First-principles data

| Crystal | Symmetry | Case | Theory | Mean atomic volume [Å3/atom] | measured |
|---|---|---|---|---|---|
| Pt3Ir5Si4 | P3m1, trigonal | - | MACE-MPA-0 (machine-learned potential) | 15 | - |
| Hf4CN3 | I4/mmm, tetragonal | - | PBEsol | 12 | - |
| MgLuIn3Tl3 | P-4m2, tetragonal | (001) biaxial strain, ε = -0.5% | PET-OMat-S (machine-learned potential) | 26 | - |
| WMoSe3Te | P3m1, trigonal | (0001) biaxial strain, ε = +0.8% | rev-vdW-DF2 | 22 | - |
| VSn2S2Se4 | Cm | - | PBE+D3(BJ) | 22 | - |
| MgVO3 | Cmcm, orthorhombic | - | MACE-MPA-0 (machine-learned potential) | 15 | MgVO3 (Cmmm): volume = 13.88 Å³/atom (diffraction) |
| La2RuAlO6 | P4/mmm, tetragonal | - | PBEsol | 11 | - |
| Ca2SbPSe6 | Fm-3m | - | PBE | 27 | - |
| MoPAs | Cm, monoclinic | +1.6% strain applied along the [100] axis | PBEsol | 16 | - |
| β-BiI | - | - | PBE+D3(BJ) | 40 | volume = 39.78 Å³/atom (diffraction) |
| Al4P2AsSb | Pmm2, orthorhombic | - | CHGNet 0.3.0+D3(BJ) (machine-learned potential) | 22 | - |
| ordered CoGe0.5Si0.5 | P2_1, monoclinic | -0.75% strain applied along the [100] axis | MACE-MPA-0+D3(BJ) (machine-learned potential) | 11 | - |
| Pb4C3Ge | P3m1, trigonal | - | rev-vdW-DF2 | 22 | - |
| GeCdZn2O4 | Pm, monoclinic | - | PBEsol | 13 | - |
| L12-ordered Au3Cu | - | (001) biaxial strain, ε = +0.5% | PBE | 17 | unstrained Au3Cu (Pm-3m): volume = 17.07 Å³/atom (diffraction) |
| moissanite-6H (SiC) | - | (0001) biaxial strain, ε = +1.5% | PBE | 11 | unstrained SiC (6-layer polytype, P63mc): volume = 10.36 Å³/atom (diffraction) |
| CsPbI3 | P4/mbm | - | PET-MAD-S 1.6 (machine-learned potential) | 49 | CsPbI3 (Pnma): volume = 47.46 Å³/atom (295 K, diffraction) |
| PdTeSe | P3m1, trigonal | - | PBE+D3(BJ) | 21 | - |
| ordered Sn0.125Si0.875C | P3m1, trigonal | - | PBE+D3 | 11 | - |
| YNbO4 | P-4m2, tetragonal | under 4 GPa pressure | PET-MAD-S 1.6 (machine-learned potential) | 11 | YNbO4 (C2/c) at ambient pressure: volume = 12.22 Å³/atom (diffraction) |
| ordered Mg0.25Cd0.75Te | P3m1, trigonal | +1% strain applied along the [11-20] axis | PBE+D3 | 34 | - |
| Co5Pd3 | Pm, monoclinic | (100) biaxial strain, ε = +1% | SevenNet-l3i5 (machine-learned potential) | 13 | - |
| SnPtS2Te2 | P2/m, monoclinic | (001) biaxial strain, ε = +1.5% | PBEsol | 25 | - |
| Hg4ZnSe5 | R3m | +0.5% biaxial strain in the (0001) plane | PBEsol | 28 | - |